Computed values

| Formula | Space group | Case | Functional | Remark | Result | lab value |
|---|---|---|---|---|---|---|
| triclinic AlCrV2O8 (aluminum chromium vanadium oxide) | P-1 | - | HSE06, on the structure from r2SCAN+U, of the electrons alone, at long wavelengths | - | RI 2.233; Δn 0.167 | - |
| Mg2Fe3GeSi2N8 | P1 | - | r²SCAN | - | cell volume per atom 11.0 Å³ per atom | - |
| rhombohedral TaV3O6 (tantalum vanadium oxide) | R3 | temperature: 300, grain: 50 | Boltzmann equation in r2SCAN+U | without scattering by spins | Tr(κph)/3 at room temperature from the phonon Boltzmann equation at the r2SCAN+U level 14.41 W/(m K); lattice thermal conductivity along the least conductive direction at room temperature (BTE, r2SCAN+U) 13.88 W/(m K); κL,max/κL,min at room temperature from the r²SCAN+U phonon BTE 1.11; mean phonon thermal conductivity κph at room temperature and 50 nm grain size calculated using r2SCAN with a Hubbard U correction 5.2 W/(m K) | - |
| trigonal BaSr2Hf6N9 (barium strontium hafnium nitride) | P-31m | - | GGA-PBEsol | - | cell volume per atom 13.3 Å³ per atom | - |
| rhombohedral GaAl4P5 (gallium aluminum phosphide) | R3m | - | r2SCAN+rVV10 | - | energy relative to competing phases 1 meV/atom; cohesion energy 4.26 eV/atom | - |
| orthorhombic Y3Ni3InSb2 (yttrium nickel indium antimonide) | Imm2 | - | r²SCAN | - | shear modulus 43 GPa; Young's modulus (Y) 112 GPa | - |
| tetragonal Th-Bi compound ThBi2 | P4/nmm | (110) surface | r2SCAN+rVV10 | - | work function Φ 4.06 eV | - |
| TlCdAsSe3 | Pmn21 | - | r²SCAN | - | ρ_calc 5.60 g/cc; energy relative to competing phases 23 meV/atom; cohesion energy 2.70 eV/atom | - |
| YMgIn3SnN6 | P21 | temperature: 300, grain: 50 | Boltzmann equation in PET-MAD, on a structure that the potential relaxed and DFT didn't | - | wave-like tunneling fraction of κL at room temperature from the Boltzmann transport equation with a machine learning potential 1.00 %; four-phonon scattering fraction for heat-carrying phonons at room temperature (BTE, MLIP) 4.0 %; Λ50 at room temperature (phonon BTE, MLIP) 174.1 nm; κL along a at room temperature (MLIP, BTE) 26.63 W/(m K); lattice contribution to the thermal conductivity along b at room temperature (Boltzmann transport, ML interatomic potential) 28.06 W/(m K); lattice thermal conductivity along [001] at room temperature obtained by solving the BTE with MLIP force constants 21.37 W/(m K) | - |
| BaCuOSe | P4/nmm | no spin | r²SCAN | - | ρ_calc 5.61 g/cc; cohesion energy 4.21 eV/atom; N(EF) 1.077 per eV per atom | - |
| hexagonal Sc-Tc compound ScTc2 | P6_3/mmc | - | r²SCAN | - | cell volume per atom 16.8 Å³ per atom | - |
| NaAu2Tl | Cmcm | - | r²SCAN | - | calculated energy gap 0.00 eV | - |
| Hg2AsO3 | P-31m | - | r2SCAN+rVV10 | - | E_form -0.81 eV/atom | - |
| cubic Li2O (lithium oxide) | Fm-3m | - | G0W0@r2SCAN | - | calculated spin-orbit-corrected G0W0 minimum direct gap 8.65 eV; calculated energy difference between the lowest direct and fundamental quasiparticle gaps (G₀W₀ including spin–orbit coupling) 0.48 eV | - |
| HfSiO4 | I41/amd | temperature: 300 | r²SCAN | - | r2SCAN BTE lattice thermal conductivity along c at room temperature 22.25 W/(m K) | thermal conductivity = 11 W/(m K) (polycrystal, 295 K) |
| rhombohedral HfMo6S8 (hafnium molybdenum sulfide) | R-3 | - | r²SCAN | - | cell volume per atom 17.4 Å³ per atom | - |